First-principles data

At the PBEsol level, Zr2Ge (space group I4/mmm) shows an elastic constant C33 of 276.6 GPa, an elastic constant C44 of 72.37 GPa and a Poisson's ratio (Hill average) of 0.286. According to PBEsol, Ta$_2$Mn$_3$Ni (space group P6$_3$/mmc, no. 194) has an elastic constant C33 of 463.7 GPa, an elastic constant C44 of 108.9 GPa, a highest zone-centre vibration of the computed cell of 342.4 cm⁻¹, a Poisson's ratio (Hill average) of 0.309, a longitudinal speed of sound in a polycrystal of 5.808 km/s and a transverse speed of sound in a polycrystal of 3.054 km/s. At the r2SCAN level, LaPt$_4$ (space group I4/mmm, no. 139) shows an elastic constant C33 of 184.9 GPa, an elastic constant C44 of 4.56 GPa, a highest zone-centre vibration of the computed cell of 189.4 cm⁻¹, a Poisson's ratio (Hill average) of 0.465, a longitudinal speed of sound in a polycrystal of 3.307 km/s and a transverse speed of sound in a polycrystal of 0.850 km/s. According to PBEsol, Ca$_2$Mg$_2$Cu (space group R$\bar{3}$m, no. 166) has an elastic constant C33 of 65.52 GPa, an elastic constant C44 of 11.46 GPa, a Poisson's ratio (Hill average) of 0.265, a longitudinal speed of sound in a polycrystal of 4.766 km/s, a transverse speed of sound in a polycrystal of 2.696 km/s and an elastic Debye temperature of 305.0 K. At the HSE12 level, Hf$_3$GaN$_2$ (space group P6$_3$/mmc, no. 194) shows an elastic constant C33 of 332.8 GPa, an elastic constant C44 of 149.0 GPa and a Poisson's ratio (Hill average) of 0.213. According to PBEsol, Ba2CaCu2ZnO6 (space group P4/mmm) has an elastic constant C33 of 121.6 GPa, an elastic constant C44 of 14.46 GPa, a Poisson's ratio (Hill average) of 0.330, a longitudinal speed of sound in a polycrystal of 4.924 km/s, a transverse speed of sound in a polycrystal of 2.483 km/s and an elastic Debye temperature of 335.2 K. According to PBEsol, BeZnSi$_2$As$_4$ (space group I$\bar{4}$, no. 82) has an elastic constant C33 of 126.8 GPa, an elastic constant C44 of 63.93 GPa, a highest zone-centre vibration of the computed cell of 515.9 cm⁻¹, a Poisson's ratio (Hill average) of 0.235, a longitudinal speed of sound in a polycrystal of 5.724 km/s and a transverse speed of sound in a polycrystal of 3.370 km/s. At the PBEsol level, Ti$_2$V$_2$AlN$_3$ (space group P6$_3$/mmc, no. 194) shows an elastic constant C33 of 408.2 GPa, an elastic constant C44 of 147.2 GPa and a Poisson's ratio (Hill average) of 0.228. According to PBEsol, BaMgAu$_2$Ga (space group I$\bar{4}$m2, no. 119) has an elastic constant C33 of 79.28 GPa, an elastic constant C44 of 26.20 GPa, a Poisson's ratio (Hill average) of 0.364, a longitudinal speed of sound in a polycrystal of 3.104 km/s, a transverse speed of sound in a polycrystal of 1.437 km/s and an elastic Debye temperature of 168.7 K. At the r2SCAN level, Pd$_4$Bi$_3$ (space group I4/mmm, no. 139) shows an elastic constant C33 of 152.2 GPa, an elastic constant C44 of 19.34 GPa, a Poisson's ratio (Hill average) of 0.404, a longitudinal speed of sound in a polycrystal of 3.340 km/s, a transverse speed of sound in a polycrystal of 1.339 km/s and an elastic Debye temperature of 166.0 K. According to PBEsol, Mg4IrPtIn2 (space group P-6m2) has an elastic constant C33 of 144.4 GPa, an elastic constant C44 of 23.66 GPa, a Poisson's ratio (Hill average) of 0.352, a longitudinal speed of sound in a polycrystal of 4.138 km/s, a transverse speed of sound in a polycrystal of 1.978 km/s and an elastic Debye temperature of 247.3 K. According to r2SCAN, MgHgZn$_2$Se$_4$ (space group I$\bar{4}$, no. 82) has an elastic constant C33 of 71.41 GPa, an elastic constant C44 of 30.43 GPa, a Poisson's ratio (Hill average) of 0.332, a longitudinal speed of sound in a polycrystal of 3.929 km/s, a transverse speed of sound in a polycrystal of 1.970 km/s and an elastic Debye temperature of 224.5 K. According to rev-vdW-DF2, HfTe (space group P4/nmm, no. 129) has an elastic constant C33 of 38.06 GPa, an elastic constant C44 of 28.04 GPa and a Poisson's ratio (Hill average) of 0.224. According to PBEsol, Zr$_6$CoIn$_2$ (space group P$\bar{6}$2m, no. 189) has an elastic constant C33 of 165.5 GPa, an elastic constant C44 of 43.26 GPa and a Poisson's ratio (Hill average) of 0.319. At the PBEsol level, YDS (Y$_2$Si$_2$O$_7$) (space group P4$_3$2$_1$2, no. 96) shows an elastic constant C33 of 310.2 GPa, an elastic constant C44 of 45.72 GPa, a highest zone-centre vibration of the computed cell of 1017 cm⁻¹, a Poisson's ratio (Hill average) of 0.309, a longitudinal speed of sound in a polycrystal of 7.542 km/s and a transverse speed of sound in a polycrystal of 3.966 km/s. When Y2Si2O7 (C2/m) is measured, the Poisson's ratio is 0.32. According to PBEsol, Sc$_3$Ir$_2$Sn (space group P4/mmm, no. 123) has an elastic constant C33 of 163.6 GPa, an elastic constant C44 of 43.70 GPa, a Poisson's ratio (Hill average) of 0.298, a longitudinal speed of sound in a polycrystal of 4.405 km/s, a transverse speed of sound in a polycrystal of 2.362 km/s and an elastic Debye temperature of 298.1 K.